Simulation summary

At the DFT-PBE level, IrPt3Si4 (Pm) (-2.25% biaxial strain in the (001) plane, other dimensions held) shows a density of states within about 0.2 eV of the Fermi level of 0.227 states/eV per atom, an energy relative to the unstrained cell of 22.22 meV/atom and a mean in-plane stress, positive in tension of -11.11 GPa. At the WC level, RuNi (R-3m) (+2% biaxial strain in the (0001) plane) shows a density of states within about 0.2 eV of the Fermi level of 1.456 states/eV per atom. According to PBE+SOC, tetragonal PtAg3CuAl3 (P4mm) has a density of states within about 0.2 eV of the Fermi level of 0.283 states/eV per atom. At the DFT-PBE level, Ca2Ni3O5 (Immm) (remark: doubtful) shows a density of states within about 0.2 eV of the Fermi level of 0.390 states/eV per atom. At the optB88-vdW level, 3R-tantalum disulfide shows a density of states within about 0.2 eV of the Fermi level of 0.762 states/eV per atom, a mean Fermi velocity of 2.671 10⁵ m/s, a Drude plasma energy (mean over directions) of 3.005 eV, a Drude plasma energy (in the basal plane) of 3.653 eV, a Drude plasma energy (along c) of 0.638 eV and a resistivity times mean free path, ρλ (mean over directions) of 16.21 10⁻¹⁶ Ω m². In experiments on TaS2 (P63/mmc), the plasma energy is 2.98 eV (single crystal, in the basal plane, in-plane reflectivity) and the plasma energy is 2.98 eV (roughly, in the basal plane, from the integrated optical conductivity, on a single crystal). According to DFT-PBEsol, TiNbRuAl (F-43m) (at 2.5 GPa) has a density of states within about 0.2 eV of the Fermi level of 1.260 states/eV per atom and a mean Fermi velocity of 2.541 10⁵ m/s. At the WC level, MgFeO2 (R-3m) shows a density of states within about 0.2 eV of the Fermi level of 0.437 states/eV per atom, a mean Fermi velocity of 1.963 10⁵ m/s, a spin polarisation near the Fermi level of -100 % and a largest spin moment on one atom of 3.558 μB. According to DFT-PBEsol, monoclinic HfZr2Nb2N5 (Cm) (-3% [010] uniaxial strain) has a density of states within about 0.2 eV of the Fermi level of 0.337 states/eV per atom and a uniaxial stress, positive in tension of -12.13 GPa. At the optB88-vdW level, hexagonal NbSSe (P63mc) shows a density of states within about 0.2 eV of the Fermi level of 0.967 states/eV per atom. According to SCAN, hexagonal ordered Mg0.25Cd0.75 (P-6m2) has a density of states within about 0.2 eV of the Fermi level of 0.337 states/eV per atom. According to DFT-PBEsol, rhombohedral Mn3ISn2N (R3m) has a density of states within about 0.2 eV of the Fermi level of 0.551 states/eV per atom, a spin polarisation near the Fermi level of -50.22 % and a largest spin moment on one atom of 1.757 μB. At the DFT-PBE level, tetragonal Ag2CuAl (P4/mmm) shows a density of states within about 0.2 eV of the Fermi level of 0.285 states/eV per atom and a mean Fermi velocity of 11.00 10⁵ m/s. According to DFT-r2SCAN, tetragonal CoAgZn2 (P4/mmm) (ε_biax = +0.5% in the (001) plane) (remark: doubtful) has a density of states within about 0.2 eV of the Fermi level of 0.441 states/eV per atom. According to DFT-PBE, monoclinic ordered Hf0.6Zr0.4C (C2/m) (-0.8% [001] uniaxial strain) has a density of states within about 0.2 eV of the Fermi level of 0.143 states/eV per atom, an energy relative to the unstrained cell of 1.040 meV/atom and a uniaxial stress, positive in tension of -3.163 GPa. At the DFT-r2SCAN level, tetragonal RuSn2 (I4/mcm) (at a pressure of 5 GPa) shows a density of states within about 0.2 eV of the Fermi level of 0.574 states/eV per atom. According to DFT (LDA), rhombohedral CoNi3Si4 (R3) (ε_biax = -2% in the (0001) plane) has a density of states within about 0.2 eV of the Fermi level of 0.311 states/eV per atom.